DFT results

Compound, Symmetry, System, Functional, Remark, Result, experiment
Rb3TlCl4, I4/mmm, -, PET-OMat-S (machine-learned potential), -, volume 36.7 Å³/atom, -
PdPt5, C2/m, -, DFT (LDA), -, density of states within about 0.2 eV of the Fermi level 1.766 states/eV per atom, -
FeIrSi2, P4/mmm, -, DFT-HSE06, -, volume 11.7 Å³/atom, -
PdRuF6, R-3, -, DFT-PBEsol, -, lowest optical phonon at the zone centre (negative if imaginary) 131.9 cm⁻¹, -
ordered CdS0.75Te0.25, Pm, -, DFT-PBEsol, -, transverse speed of sound in a polycrystal 1.741 km/s; elastic Debye temperature 195.1 K, -
ScIn2Ga2N5, Imm2, -, DFT-r2SCAN, -, hole mass (harmonic mean over directions) 0.621 m_e, -
Ti3Cu4, I4/mmm, +1% isotropic strain within the (001) plane, DFT-PBEsol, -, volume 13.6 Å³/atom, unstrained Ti3Cu4 (I4/mmm): volume 13.86 Å³/atom (diffraction)
Ag3CuIn2, Pm, +2.25% shear strain between [001] and [010], HISS, -, density of states within about 0.2 eV of the Fermi level 0.218 states/eV per atom; energy relative to the unstrained cell 1.066 meV/atom; shear stress 0.751 GPa, -
SnSi5C6, P-4m2, -, DFT (LDA), doubtful, hole mass (harmonic mean over directions) 0.580 m_e, -
ZrSn2O6, P-31m, in the ZrGe2O6 lattice, DFT (LDA), -, calculated band gap 4.85 eV, -
VFeCoGa, F-43m, -1.6% biaxial strain in the (001) plane, SevenNet-0 (machine-learned potential), -, "energy relative to the unstrained cell 2.239 meV/atom; mean in-plane stress, positive in tension -1.820 GPa", -
Zn2ScAl3O8, R-3m, in the Zn2ScGa3O8 lattice, HSE06+BSE, -, refractive index at 589 nm with excitons 1.915, -
Rb4Li2BiSb, Amm2, +1.5% axial strain in the [001] direction, DFT-HSE06, without LO-TO splitting, top optical phonon 419 cm-1, -
MgCdZn2O4, R3m, -, r²SCAN+rVV10, -, mean electron mass 0.21 m_e, -
B2 CoFe, Pm-3m, -3% isotropic strain within the (111) plane, DFT (LDA), -, calculated band gap 0.00 eV, "unstrained CoFe (phase not stated): band gap 0 eV (metallic, no gap)"
Hf3Zn2In, P4/mmm, -, DFT-PBEsol, -, energy of formation -0.20 eV/atom, -
Ca3PdAg2, P4/mmm, -, BLYP, -, volume 25.3 Å³/atom, -
In3GaSe3S, Cm, -, SevenNet-0+D3(BJ) (machine-learned potential), -, energy of formation -0.54 eV/atom, -
Zn2MgAl2, I4/mmm, -, PET-MAD-S 1.6 (machine-learned potential), -, energy of formation -0.04 eV/atom, -
ordered GeS0.5Se1.5, Cm, -3.6% isotropic strain within the (001) plane, rVV10, without LO-TO splitting, top optical phonon 385 cm-1, -
GaBAsSb, Pmm2, -, DFT-HSE06, doubtful: it includes the strain energy of another functional's geometry, energy of formation 0.10 eV/atom, -
ordered MgS0.25Se0.75, Pm-3m, at a pressure of 3 GPa, DFT-r2SCAN, without LO-TO splitting, top optical phonon 262 cm-1, -
Mg3Y6CuNi2, Cmmm, -, DFT-HSE06, -, density of states within about 0.4 eV of the Fermi level 0.561 states/eV per atom; highest zone-centre vibration of the computed cell 216.7 cm⁻¹; energy of mixing from MgY2Cu and MgY2Ni in the P4/mmm structure -4.017 meV/atom, -
ScAgSSe, Cm, -3% isotropic strain within the (010) plane, PBE0, -, calculated band gap 2.32 eV, -
AuS, C2/m, -, r²SCAN+D3(BJ), -, volume 21.6 Å³/atom, -
Hg4MgS5, R-3m, -, N12, doubtful, density of states within about 0.2 eV of the Fermi level 0.369 states/eV per atom, -
TlScF6, R-3, +3.6% axial strain in the [0001] direction, DFT-r2SCAN, -, static permittivity 8.7, -
tetragonal double perovskite Sr2CdWO6, I4/m, at a pressure of 6 GPa, DFT-PBEsol, -, static permittivity 26.7, -
MoMn4, I4/m, -, DFT-PBEsol, -, elastic constant C13 234.2 GPa; elastic constant C33 300.9 GPa; elastic constant C44 129.9 GPa; largest spin moment on one atom 1.113 μB; Poisson's ratio (Hill average) 0.348; longitudinal speed of sound in a polycrystal 6.482 km/s, -
InAl2P3, I-4m2, +2% biaxial strain in the (001) plane, PET-OMat-S (machine-learned potential), -, "energy relative to the unstrained cell 5.942 meV/atom; mean in-plane stress, positive in tension 2.085 GPa", -
Ca3ZnAl3Ga2, P-62m, in the Ca3ZnAl3Sn2 lattice, DFT-HSE06, -, calculated band gap 0.00 eV, -
ordered Mg0.4Cd0.6Te, I-4m2, "+2.4% uniaxial deformation along [100], cell otherwise fixed", DFT-r2SCAN, -, mean distance to the nearest neighbour 2.835 Å; shortest distance from Cd to its first shell of neighbours 2.853 Å; longest distance from Cd to its first shell of neighbours 2.870 Å, -